Calculated properties

Sr2AsF (space group P4/mmm) was studied in PBEsol, where its bulk modulus equals 48 GPa.
Within PET-OMat-S (machine-learned potential), Ru2RhNiAl4 (space group R-3m) is found to have a bulk modulus of 186 GPa.
Within PET-OMat-S (machine-learned potential), zinc-blende ZnTe is found to have a bulk modulus of 41 GPa. Measurements on it find a bulk modulus of 51 GPa (zincblende).
Within PET-MAD-S 1.6 (machine-learned potential), AuGaAl2Sb4 (space group Cm) is found to have a bulk modulus of 54 GPa.
Within PET-OMat-S (machine-learned potential), AuCuIn2 (space group P-3m1) is found to have a bulk modulus of 68 GPa.
Within PBE+D3, ordered In0.5Al0.5P0.5As0.5 (space group P3m1) is found to have a bulk modulus of 65 GPa.
Within PET-OMat-S (machine-learned potential), L12 PtNi3 (space group Pm-3m) is found to have a bulk modulus of 207 GPa.
InGa2Sb3 (space group I-4m2) was studied in LDA, where its bulk modulus equals 52 GPa.
Within PET-OMat-S (machine-learned potential), NbAs (niobium arsenide) (space group I41md) (lattice parameters set to NbP values) is found to have a bulk modulus of 252 GPa. Experimentally, NbAs (tetragonal, I41md) has a bulk modulus of 179.6 GPa (powder, 300 K, high-pressure XRD).
Cu2HgBr4 (space group I-42m) was studied in r²SCAN, where its bulk modulus equals 20 GPa.
ScGa2N3 (space group Imm2) was studied in r²SCAN, where its bulk modulus equals 175 GPa.
Pt2Cu3Al5 (space group P4/mmm) was studied in r²SCAN, where its bulk modulus equals 156 GPa.
Y2PdInSn4 (space group P4/mmm) was studied in PET-OMat-S (machine-learned potential), where its bulk modulus equals 65 GPa.
Ge3C (space group P-4m2) was studied in LDA, where its bulk modulus equals 115 GPa.
In7GaAsSb7 (space group R3m) was studied in PET-OMat-S (machine-learned potential), where its bulk modulus equals 39 GPa.
Within MACE-MPA-0 (machine-learned potential), Fe3Co4Pt (space group Cmmm) is found to have a bulk modulus of 204 GPa.
FeCoB (space group Amm2) was studied in PET-OMat-S (machine-learned potential), where its bulk modulus equals 234 GPa.
C15 RbBi2 was studied in PET-OMat-S (machine-learned potential), where its bulk modulus equals 31 GPa.
LaZn (space group Pm-3m) was studied in r²SCAN, where its bulk modulus equals 49 GPa.
Within MACE-MPA-0 (machine-learned potential), TiSiO4 (titanium orthosilicate) (space group Cmmm) (at a pressure of 5 GPa) is found to have a bulk modulus of 274 GPa.
Li3Ag (space group Fm-3m) was studied in PBE, where its bulk modulus equals 26 GPa.
ordered Rb0.5K0.5LaSe2 (space group C2/m) was studied in PET-OMat-S+D3(BJ) (machine-learned potential), where its bulk modulus equals 34 GPa.
Cd5HgSe2Te4 (space group P3m1) was studied in PBE, where its bulk modulus equals 37 GPa.
Within PBE, GaInNAs (space group P3m1) is found to have a bulk modulus of 80 GPa.
Within PBE, L12 NbIr3 is found to have a bulk modulus of 317 GPa.
ordered In0.5Ga0.25Al0.25Sb (space group P3m1) was studied in PET-MAD-S 1.6 (machine-learned potential), where its bulk modulus equals 46 GPa.
Within PBEsol, Sc2YN3 (space group I4/mmm) is found to have a bulk modulus of 191 GPa.
Within PET-OMat-S (machine-learned potential), CaFe2O4 (calcium ferrite) (space group I41/amd) (remark: doubtful: it relaxed to a cell whose proportions differ from the given one's by over 8%) is found to have a bulk modulus of 141 GPa. In experiments on CaFe2O4 (Pnma), the bulk modulus is 181 GPa (synchrotron powder diffraction in a diamond anvil cell).
ordered InGa0.5Al0.5O3 (space group Cm) was studied in MACE-MPA-0 (machine-learned potential), where its bulk modulus equals 145 GPa.
Sn2GeC (space group P3m1) was studied in PET-OMAD-S (machine-learned potential), where its bulk modulus equals 73 GPa.
ordered Hf0.5Ti0.5VN2 (space group P2/m) was studied in GFN1-xTB (tight binding) (remark: doubtful: it relaxed to a cell whose proportions differ from the given one's by over 8%), where its bulk modulus equals 207 GPa.
Within MACE-MPA-0 (machine-learned potential), ordered CaZr0.5Ti0.5O3 (space group P4/mmm) is found to have a bulk modulus of 169 GPa.